Computed values

* C1 Ta1 V1 (P3m1): r²SCAN (remark: without LO-TO splitting) highest-frequency Γ mode without LO–TO splitting 652 1/cm
* Ca1 Sb2 Zn2 (P-3m1), at 3 gigapascals: r²SCAN a-axis length 4.373 angstrom, unit-cell edge length c 7.308 angstrom, density 5.684 g cm⁻³, mean nearest-neighbour (NN) spacing 2.755 angstrom, shortest Ca nearest-neighbour distance 3.141 angstrom, first-shell Ca bond distance (max.) 3.141 angstrom [expt.: Ca1 Sb2 Zn2 (trigonal CaAl2Si2 type, P-3m1) at ambient pressure: a = 4.434, c = 7.449 Å (173 K, single crystal x-ray diffraction)]
* rutile SnO2, (001)-plane biaxial strain: -2.4%, cell clamped out of plane: PET-MAD-S 1.6 (machine-learned potential) ΔE vs. the undeformed cell 19.73 meV atom⁻¹, mean in-plane stress (negative in compression) -11.64 GPa
* hcp Ag (P63/mmc), +1% isotropic strain within the (0001) plane: GGA-PBE (remark: doubtful) ΔE vs. the undeformed cell 1.803 meV atom⁻¹